Calculated properties

Formula & Space group & Case & expt. & Method & Remark & Result \\
\hline
ordered Hf$_{0.8}$Ti$_{0.2}$C & C2/m, #12 & (100) surface plane, 13.9 Å thick layer & - & DFT (PBEsol) & - & average distance from each atom to its closest neighbor 2.185 Å; film thickness (nucleus to nucleus) 12.73 Å; minimum interatomic distance 1.989 Å \\
sodium bismuth fluoride & R$\bar{3}$m & - & - & DFT (PBE) & - & static dielectric constant ε$_{0}$ 20.3 \\
GeSi$_{2}$N$_{4}$ & P2$_{1}$/m, #11 & neutral V$_{\mathrm{N}}$ (site 2 of 4), supercell of 28 atoms & - & DFT-LDA & doubtful & total spin magnetic moment of the cell 0.330 Bohr magnetons; highest spin moment of any atom 0.021 Bohr magnetons \\
ordered In$_{0.6}$Al$_{0.4}$P$_{0.4}$As$_{0.6}$ & R3m, #160 & (11-20) surface plane, 4.1 Å thick layer & - & HSE06 hybrid DFT & - & theoretical energy band gap 2.53 eV \\
CaCl2 & - & (111) film, about 8 Å thick, with F for the outermost Cl & - & DFT (PBE) & - & IP 6.18 eV \\
VOF & R-3m, #166 & - & - & PBEsol+U & - & highest spin moment of any atom 1.953 Bohr magnetons \\
In6N5P & P3m1 & - & - & PET-OMat-S (machine-learned potential) & - & Voigt–Reuss–Hill shear modulus 42.22 GPa; polycrystalline Young's modulus (Hill) 111.4 GPa; C11 160.2 GPa; C12 76.64 GPa; C13 66.46 GPa; C33 183.4 GPa \\
ordered Ta$_{0.5}$Nb$_{0.5}$Tc & Fm-3m, #225 & - & - & SevenNet-0 (machine-learned potential) & - & formation energy from the elements -0.42 eV per atom \\
Al$_{3}$N$_{2}$P & P3m1, #156 & neutral P$_{\mathrm{Al}}$ (next to 3 N), supercell of 24 atoms & - & DFT (PBE) & - & mean density of states in a window of roughly ±0.4 eV centred on E$_{F}$ 0.168 states/eV per atom \\
Li$_{2}$HOI & Pnma, #62 & (001) surface plane, 9.7 Å thick layer & - & PW91 & doubtful: it includes the strain energy of another functional's geometry & surface energy γ 0.20 J m-2 \\
SnGe & P63/mmc & (10-10) surface, 14.2 Å film & - & r2SCAN meta-GGA & doubtful & mean density of states in a window of roughly ±0.2 eV centred on E$_{F}$ 0.569 states/eV per atom \\
ordered Zr$_{0.5}$Ti$_{0.5}$Si$_{2}$ & Pmmn, #59 & (010) surface plane, 3.6 Å thick layer & - & PET-OMat-S (machine-learned potential) & - & surface energy γ 1.53 J m-2 \\
SrSnS$_{3}$ (strontium tin sulfide) & Pnma, #62 & (010) surface plane, 7.7 Å thick layer & - & r2SCAN meta-GGA & - & CBM depth below vacuum 4.19 eV \\
Li$_{2}$GeO$_{3}$ & Cmc2$_{1}$, #36 & (100) surface plane, 14.5 Å thick layer & - & LAK & - & CBM depth below vacuum 1.95 eV \\
NbSn$_{3}$S$_{8}$ (niobium tin sulfide) & P-3m1, #164 & freestanding sheet, thickness of 2 layers & - & PBE+D3(BJ) & doubtful: the cells may differ in a second way, such as a distortion that only some of them made, so their differences needn't come from the stated change & average distance from each atom to its closest neighbor 2.499 Å; thickness between the outermost atoms 8.786 Å; average layer spacing d$_{avg}$ 5.749 Å \\
CuVOTe & P4/nmm, #129 & (100) surface plane, 7.2 Å thick layer & - & DFT (PBEsol) & - & work function 4.48 eV \\
ordered In$_{0.4}$Ga$_{0.6}$As & Imm2, #44 & (100) surface plane, 8.4 Å thick layer & - & DFT (PBE) & - & average distance from each atom to its closest neighbor 2.520 Å; film thickness (nucleus to nucleus) 6.987 Å; minimum interatomic distance 2.466 Å \\
TiSiO$_{4}$ & Cmmm, #65 & (100) surface plane, 12.6 Å thick layer & - & HSE06 hybrid DFT & - & theoretical smallest valence-to-conduction band gap at the same k-point 2.873 eV \\
In2SeS & C2/m & sheet, 2 layers & - & PBE+D3(BJ) & - & average distance from each atom to its closest neighbor 2.598 Å; thickness between the outermost atoms 7.995 Å; average layer spacing d$_{avg}$ 4.543 Å \\
monoclinic Ga$_{2}$O$_{3}$ & - & (100) surface plane, 6.0 Å thick layer & - & vdW-DF2 & - & IP 7.41 eV \\
TiNiGe2 & Pmn21 & (100) surface, 9.8 Å film & - & DFT-LDA & doubtful: it includes the strain energy of another functional's geometry & surface energy γ 1.43 J m-2 \\
ordered Mg$_{0.25}$Zn$_{0.75}$O & Amm2, #38 & - & Mg0.25Zn0.75O (alloy, wurtzite, P63mc): band gap 3.8 eV (film, 300 K, optical absorption) & HSE06@PBE & - & theoretical energy band gap 2.99 eV \\
PbSi$_{5}$C$_{6}$ & P31m, #157 & - & - & r2SCAN meta-GGA & doubtful: it includes the strain energy of another functional's geometry & formation energy from the elements -0.01 eV per atom \\
CoFe intermetallic & Imma, #74 & (001) surface plane, 4.0 Å thick layer & - & DFT (PBEsol) & - & average distance from each atom to its closest neighbor 2.338 Å; film thickness (nucleus to nucleus) 1.997 Å; minimum interatomic distance 2.338 Å \\